Task: estimate the rVV10 result for BaMn2Ge2 in I4/mmm (spins ferromagnetic).
Answer: DOS near EF (about ±0.4 eV) 0.644 states/eV per atom, spin polarisation in the vicinity of the Fermi level -40.37 % and maximum spin magnetic moment on a single atom 2.224 μB
In experiments on BaMn2Ge2 (I4/mmm), the ordered moment is 3.66 μB (for Mn, 2 K, neutron powder diffraction).

Task: estimate the r2SCAN-L result for Fe₃Pt₂PdNi₆ in Pmm2.
Answer: DOS near EF (about ±0.4 eV) 0.819 states/eV per atom, spin polarisation in the vicinity of the Fermi level -61.92 % and maximum spin magnetic moment on a single atom 3.103 μB

Q: What does LDA give for Mo₄ZrSTe₉ in Cm?
A: The DOS near EF (about ±0.4 eV) is 0.390 states/eV per atom.

Task: estimate the PBEsol result for PdPt3Si4 in P-1 (-4.5% uniaxial strain along [100], other dimensions held).
Answer: DOS near EF (about ±0.4 eV) 0.240 states/eV per atom, E(ε) − E(0) 30.55 meV atom⁻¹ and uniaxial normal stress (compression negative) -15.61 GPa